* MnCuO2 (P-1, #2): SCAN largest single-site spin moment (m_max) 3.663 μ_B [expt.: ordered moment 3.05 μB (triclinic, magnetically ordered, powder, for Mn, earlier neutron diffraction)]
* MnCd3Te4 (R3m, #160), spin-polarized, FM: SCAN largest single-site spin moment (m_max) 4.450 μ_B
* Au4V (C2/m, #12), +3.6% shear deformation between [010] and [100]: PBEsol (remark: doubtful: the result may have an error that comes from the set-up or the analysis) largest single-site spin moment (m_max) 2.005 μ_B [expt.: unstrained Au4V (I4/m): ordered moment 1 μB (for V, pulsed-field magnetization)]
* AlRuSr2O6 (Fm-3m, #225), +2% (001) biaxial strain: HSE06 (remark: not the ground state) largest single-site spin moment (m_max) 2.082 μ_B, E_strain 8.612 meV/atom, half-trace of the in-plane stress tensor (compression negative) 6.090 GPa
* Cr2AlInSe6 (Cm), spins alternating (001) planes: LDA largest single-site spin moment (m_max) 2.992 μ_B
* Ni2AgIO6 (R3, #146): GAM (remark: not the ground state; doubtful) largest single-site spin moment (m_max) 1.447 μ_B
* FeCs2BrF6 (I4/mmm, #139), AFM, alternating (101) planes: LDA+U largest single-site spin moment (m_max) 4.225 μ_B, total energy with respect to the ferromagnetically initialised solution -287.1 meV per Fe atom
* VW3Se8 (P-6m2, #187), -0.8% (10-10) biaxial strain: HSE06+D3(BJ) largest single-site spin moment (m_max) 1.258 μ_B